First-principles data

DFT (PBEsol) gives CdHgTeSe [Cm] (on the lattice of MgHgTeSe) (remark: without LO-TO splitting) a highest zone-center phonon frequency of 186 cm⁻¹.
r2SCAN+D3(BJ) gives Br<sub>4</sub>Cl<sub>2</sub>Cs<sub>5</sub>Rb [C2/m] an energy of mixing from Cs3ClBr2 and Rb3ClBr2 in the Immm structure of 3.952 meV/atom.
DFT (PBEsol) gives Al<sub>2</sub>BaSi<sub>2</sub> [I4/mmm] a formation energy of -0.34 eV per atom.
DFT (PBEsol) gives chalcopyrite AgInSe<sub>2</sub> [I-42d] (-4.5% uniaxial strain along [110]) (remark: without LO-TO splitting) a highest zone-center phonon frequency of 207 cm⁻¹. In the lab, unstrained AgInSe2 (I-42d) shows a highest zone-centre phonon of 219 cm⁻¹ (single crystal, polarised far-infrared reflectivity at room temperature).
rev-vdW-DF2 gives HfZrS4 [C2/m] (-3% uniaxial strain along [010]) an energy relative to the unstrained cell of 8.867 meV/atom and a uniaxial stress, positive in tension of -4.162 GPa.
HISS gives ZrMo2O8 [C2/c] a calculated band gap of 5.05 eV.
r2SCAN meta-GGA gives Cu<sub>2</sub>HfS<sub>4</sub>Zn [I-42m] (-0.8% biaxial strain in the (001) plane) (remark: without LO-TO splitting) a highest zone-center phonon frequency of 375 cm⁻¹.
r2SCAN+rVV10 gives BiS<sub>3</sub>Sc [P2<sub>1</sub>/m] (on the lattice of BiInS3) a calculated band gap of 1.93 eV.